First-principles data

Sn3Ge4Si3 (space group No. 8) was studied in DFT-PBEsol, where its volume equals 25.7 Å³/atom. niobium arsenide (space group No. 9) was studied in DFT-PBE, where its volume equals 17.7 Å³/atom. In experiments on NbAs (I41md), the volume is 17.39 Å³/atom (diffraction). Within DFT-PBEsol, alpha-titanium(III) oxide is found to have a volume of 10.2 Å³/atom. In the lab, it shows a volume of 10.44 Å³/atom (diffraction). Within DFT-PBE, CsO3Cl (space group No. 31) is found to have a volume of 21.3 Å³/atom. Measurements on CsO3Cl (R3m) find a volume of 19.67 Å³/atom (298 K, diffraction). Within PET-MAD-S 1.6 (machine-learned potential), IrWO5 (space group No. 6) is found to have a volume of 13.0 Å³/atom. eta-TiNi3 was studied in DFT-PBE, where its volume equals 11.7 Å³/atom. In experiments on it, the volume is 11.67 Å³/atom (diffraction). Within DFT-PBE, wurtzite copper iodide (space group No. 186) is found to have a volume of 28.5 Å³/atom. Experimentally, CuI (P63mc) has a volume of 28.51 Å³/atom (diffraction). Within DFT (LDA), Li6VBr2Cl6 (space group No. 225) is found to have a volume of 17.4 Å³/atom. Within PBE+D3(BJ), Be2CdZnTe2Se2 (space group Cm) is found to have a volume of 23.4 Å³/atom. HfSSe (space group No. 156) was studied in PET-MAD-S 1.6+D3(BJ) (machine-learned potential), where its volume equals 23.6 Å³/atom. MgZn2Te3 (space group No. 156) was studied in PET-MAD-S 1.6 (machine-learned potential), where its volume equals 30.1 Å³/atom. fcc nickel hydride was studied in PET-OMat-S (machine-learned potential), where its volume equals 6.4 Å³/atom. chalcopyrite CdGeP2 (space group I-42d) was studied in DFT-PBE, where its volume equals 23.1 Å³/atom. In the lab, it shows a volume of 22.15 Å³/atom (diffraction). Within DFT-PBEsol, WMoNi4 (space group C2/m) is found to have a volume of 12.0 Å³/atom. ScInAlN3 (space group No. 107) was studied in PET-MAD-S 1.6 (machine-learned potential), where its volume equals 10.9 Å³/atom. Within r2SCAN+rVV10, L10 PdAu is found to have a volume of 15.9 Å³/atom. Mo2Pt3Au3 (space group No. 99) was studied in MACE-MPA-0 (machine-learned potential), where its volume equals 16.7 Å³/atom. Pd2GeSi (space group No. 31) was studied in DFT-PBE, where its volume equals 15.8 Å³/atom. Within DFT-PBEsol, CdZnSnO4 (space group No. 51) is found to have a volume of 12.9 Å³/atom. Within PBE+D3, beta-GaS (space group P63/mmc) is found to have a volume of 22.2 Å³/atom. When it is measured, the volume is 21.57 Å³/atom (diffraction). LiNbO3-type lithium tantalate was studied in MACE-MPA-0 (machine-learned potential), where its volume equals 10.9 Å³/atom. As measured, it has a volume of 10.56 Å³/atom (diffraction). HgP4 (space group No. 14) was studied in DFT (r2SCAN), where its volume equals 21.7 Å³/atom. Sc2Ta2Al3GaSi4 (space group No. 5) was studied in PET-OMAD-S (machine-learned potential), where its volume equals 16.0 Å³/atom. SnTiO4 (space group No. 109) was studied in DFT-PBE, where its volume equals 11.7 Å³/atom. Cs4SnPb3F12 (space group No. 229) was studied in SevenNet-0 (machine-learned potential), where its volume equals 23.2 Å³/atom. Within DFT-PBE, schiavinatoite (BNbO4) is found to have a volume of 9.0 Å³/atom. In the lab, BNbO4 (I41/amd) shows a volume of 8.81 Å³/atom (diffraction). InAl2P2As (space group P3m1) was studied in DFT-PBEsol, where its volume equals 22.8 Å³/atom. HfTiNb2O8 (space group Cm) was studied in DFT-PBEsol, where its volume equals 12.4 Å³/atom. Within r2SCAN+D3(BJ)-ATM, Sc3In3Ga2BAl3N12 (space group No. 143) is found to have a volume of 12.2 Å³/atom. Within CHGNet 0.3.0 (machine-learned potential), chalcopyrite copper aluminum ditelluride is found to have a volume of 28.0 Å³/atom. Within PET-OMat-S (machine-learned potential), In2GaAlP4 (space group Pmm2) is found to have a volume of 23.5 Å³/atom. Within DFT-PBEsol, In (space group Im-3m) is found to have a volume of 25.8 Å³/atom. When In (I4/mmm) is measured, the volume is 26.14 Å³/atom (diffraction).